Calculated properties

With r2SCAN meta-GGA, we obtain for GdFeO3-type YTiO3 a maximum on-site magnetic moment of 0.65 μ_B, a saturation magnetisation μ_0M_s of 0.20 T and a FM stabilisation energy against the most favourable competing order of 5 meV per magnetic atom. As measured, it has an ordered moment of 0.753 μB (for Ti, 2 K, neutron powder diffraction) and a saturation moment per atom of 0.168 μB (orthorhombic GdFeO3-type perovskite, single crystal, 5 K, SQUID magnetometry).
Calculations on Tl2Ni3F8 (space group #166) with r2SCAN+rVV10 yield a maximum on-site magnetic moment of 1.71 μ_B, a saturation magnetisation μ_0M_s of 0.34 T and a FM stabilisation energy against the most favourable competing order of 0.0 meV per magnetic atom.
With r2SCAN+U, we obtain for Cr2UO6 (space group #162) a ΔEf of -2.73 eV/atom.
Calculations on ErIrPtSi2 (space group #129) with DFT (PBE) yield a shear modulus G of 70 GPa and a Young's modulus of 186 GPa.
With r2SCAN meta-GGA, we obtain for KOH (space group Cmc21) a shear modulus G of 11 GPa and a Young's modulus of 28 GPa.
Calculations on YCoTe (space group #216) with r2SCAN+rVV10 yield a bulk modulus B of 109 GPa.
With r2SCAN+rVV10, we obtain for Nd2BeSb4 (space group #115) an atomic volume of 26.1 Å³/atom.
With r2SCAN+rVV10, we obtain for K2PbS3 (space group #36) a D_calc of 3.52 g/cm³ and a cohesive energy (E_coh) of 3.22 eV/atom.
With HSE06 hybrid DFT, we obtain for Na4AgBr5 (space group #166) a computed band gap of 3.99 eV.
Calculations on Y5P4 (space group #166) (spin-restricted) with r2SCAN meta-GGA yield a D_calc of 4.24 g/cm³, a cohesive energy (E_coh) of 5.44 eV/atom and a Fermi-level density of states of 0.366 per eV per atom.
Calculations on CsAuCl4 (space group #15) with r2SCAN+rVV10 yield an atomic volume of 30.1 Å³/atom.
Calculations on LiHS (space group Ama2) (start: r²SCAN) with G₀W₀@r2SCAN yield a minimum direct G0W0 band gap (r2SCAN starting point) of 6.30 eV and a r2SCAN-based G0W0 direct–fundamental gap difference of 0.00 eV.
With r2SCAN meta-GGA, we obtain for K2CuO3 (space group #63) a magnetic moment per atom of 0.00 μB/atom.
With r2SCAN meta-GGA, we obtain for YScCu2Ga (space group #136) a magnetic moment per atom of 0.00 μB/atom.
Calculations on MgMnVTe3 (space group #187) (double counting: following, kelvin: 600) with PBEsol+DMFT at 600 K yield a proportion of states on the magnetic ions at that gap's poorer edge of 22 %.
Calculations on NaAl(CO3)2 (space group #148) with r2SCAN+rVV10 yield a bulk modulus B of 87 GPa.
Calculations on Re2B3 (space group #194) with r2SCAN meta-GGA yield a magnetic moment per atom of 0.00 μB/atom.
Calculations on CrTe2 (space group #166) with r2SCAN meta-GGA (remark: the magnetic order is undecided) yield a maximum on-site magnetic moment of 2.98 μ_B, a saturation magnetisation μ_0M_s of 0.36 T, an absolute value of the spin polarization at EF of 30 % and a FM stabilisation energy against the most favourable competing order of 3 meV per magnetic atom. As measured, CrTe2 (P-3m1) has a saturation moment per atom of 0.7 μB (magnetisation).
Calculations on CoF3 (space group Cmmm) (transition: Néel) with r2SCAN+U fit to orders yield a Néel temperature in the mean-field approximation from a fit to the energies of magnetic configurations of 888 K, a Weiss constant from a fit to ordered spin states of -1000 K, a width of the magnon spectrum from mapping the energies of magnetic orders onto a spin model of 114 meV and a spin-wave velocity (total-energy mapping) of 38.2 km/s.
Calculations on Cr5RuB4 (space group #83) with DFT (PBE) yield a ΔEf of -0.38 eV/atom.
With HSE06 hybrid DFT, we obtain for Cs2NaTaS4 (space group #70) a computed band gap of 3.81 eV.
With HSE06 hybrid DFT, we obtain for ZnHfO2F2 (space group #13) a computed smallest direct gap of 6.07 eV.
With r2SCAN meta-GGA, we obtain for Li2Ti3O6 (space group #5) a D_calc of 4.05 g/cm³, a cohesive energy (E_coh) of 6.11 eV/atom and a Fermi-level density of states of 0.212 per eV per atom.
With r2SCAN meta-GGA, we obtain for Lu3MgH4 (space group #123) a ΔEf of -0.56 eV/atom.